Calculations on TiWGeSi3 in C2 with DFT (PBEsol) (remark: without LO-TO splitting) yield a top optical phonon of 428 cm-1. With rVV10, we obtain for AsSeCl in #12 (at 3 GPa) (remark: without LO-TO splitting) a top optical phonon of 267 cm-1. Calculations on ordered AgIn$_{0.5}$Ga$_{0.5}$Se$_2$ in #82 with DFT (r2SCAN) (remark: without LO-TO splitting) yield a top optical phonon of 236 cm-1. Calculations on VGeO$_4$ in #82 (-2% [001] uniaxial strain) with DFT (r2SCAN) (remark: without LO-TO splitting) yield a top optical phonon of 908 cm-1. With SevenNet-0 (machine-learned potential), we obtain for CoS in P63/mmc (on the lattice of TaS) (remark: without LO-TO splitting) a top optical phonon of 126 cm-1. When unstrained BAs (zinc blende, F-43m) is measured, the highest zone-centre phonon is 698 cm⁻¹ (single crystal, 294 K, Raman spectroscopy). Calculations on zinc-blende BAs (uniaxial strain ∥ [001]: +3%, transverse dimensions constant) with hybrid DFT (HSE06) (remark: without LO-TO splitting) yield a top optical phonon of 697 cm-1. Calculations on SrTiSb in I4/mmm (on the lattice of SrScSb) with DFT (PBEsol) (remark: without LO-TO splitting) yield a top optical phonon of 192 cm-1. Calculations on LaSeO$_3$H in #11 with r2SCAN+D4 (remark: without LO-TO splitting) yield a top optical phonon of 1150 cm-1. Calculations on ordered Hg$_{0.25}$Zn$_{0.75}$Se in #160 with DFT (r2SCAN) (remark: without LO-TO splitting) yield a top optical phonon of 233 cm-1. With DFT (PBEsol), we obtain for CoAlSi in P21/m (remark: without LO-TO splitting) a top optical phonon of 459 cm-1. With DFT (r2SCAN), we obtain for YInF₄ in C2/c (with the lattice vectors of ScInF₄) (remark: without LO-TO splitting) a top optical phonon of 535 cm-1. Calculations on BaPd2Sn2 in C2/m (+2.4% uniaxial strain along [100]) with MACE-MPA-0 (machine-learned potential) (remark: without LO-TO splitting) yield a top optical phonon of 163 cm-1. Calculations on MgZnIn in P-62m with DFT (PBEsol) (remark: without LO-TO splitting) yield a top optical phonon of 204 cm-1. Calculations on WNi2 in Immm with DFT (r2SCAN) (remark: without LO-TO splitting) yield a top optical phonon of 268 cm-1. Calculations on K2MgH3F in Immm (-1% biaxial strain in the (001) plane) with DFT (PBEsol) (remark: without LO-TO splitting) yield a top optical phonon of 1274 cm-1. Calculations on TiTaMo$_2$ in #47 with EAM (force field) (remark: without LO-TO splitting) yield a top optical phonon of 286 cm-1. With PET-OMAD-S (machine-learned potential), we obtain for half-Heusler TaIrGe (remark: without LO-TO splitting) a top optical phonon of 196 cm-1. With DFT (PBEsol), we obtain for NaIrF$_6$ in #148 (uniaxial strain ∥ [1$\bar{1}$00]: +3%, transverse dimensions constant) (remark: doubtful: it relaxed to a cell whose proportions differ from the given one's by over 8%; without LO-TO splitting) a top optical phonon of 660 cm-1. Calculations on Al$_6$N$_5$P in #157 with DFT (r2SCAN) (remark: without LO-TO splitting) yield a top optical phonon of 729 cm-1. With DFT (r2SCAN), we obtain for MgCdZn2Te4 in Amm2 (remark: without LO-TO splitting) a top optical phonon of 263 cm-1. Calculations on Nb$_7$Cr in #65 with SevenNet-0 (machine-learned potential) (remark: without LO-TO splitting) yield a top optical phonon of 163 cm-1. With DFT (PBEsol), we obtain for Fe$_3$Al$_2$Pb in #164 (remark: without LO-TO splitting) a top optical phonon of 318 cm-1. Calculations on YPdAg$_4$ in #160 with hybrid DFT (HSE06) (remark: without LO-TO splitting) yield a top optical phonon of 259 cm-1. Calculations on ordered W$_{0.5}$Mo$_{0.5}$O$_3$ in #160 (at 8 GPa) with DFT (r2SCAN) (remark: without LO-TO splitting) yield a top optical phonon of 1112 cm-1. With PET-OMat-S (machine-learned potential), we obtain for Sc$_2$Ni$_2$Te in #187 (remark: without LO-TO splitting) a top optical phonon of 284 cm-1. With DFT (PBEsol), we obtain for Mo$_2$AlC in #194 (lattice fixed to that of Ta$_2$AlC) (remark: without LO-TO splitting) a top optical phonon of 607 cm-1. With MACE-MPA-0 (machine-learned potential), we obtain for Co$_2$IrSi$_3$ in #123 (lattice fixed to that of Ru$_2$IrSi$_3$) (remark: without LO-TO splitting) a top optical phonon of 305 cm-1. With MEAM (force field), we obtain for Cu3Au-type PtNi$_3$ ((110)-plane biaxial strain: +2%, cell clamped out of plane) (remark: without LO-TO splitting) a top optical phonon of 256 cm-1. Calculations on Ge3Ga3Sb3SeS2 in P31m (-1% uniaxial strain along [11-20]) with rVV10 (remark: without LO-TO splitting) yield a top optical phonon of 270 cm-1. Calculations on Hf$_2$Zn$_2$Sn in #65 with HSE03 (remark: without LO-TO splitting) yield a top optical phonon of 247 cm-1. Calculations on Hf2TiTe6 in R-3 with rVV10 (remark: without LO-TO splitting) yield a top optical phonon of 203 cm-1. With DFT (PBEsol), we obtain for ordered Mg$_{1.5}$Cd$_{0.5}$OS in #5 (lattice fixed to that of Mg$_3$ZnO$_2$S$_2$) (remark: without LO-TO splitting) a top optical phonon of 584 cm-1.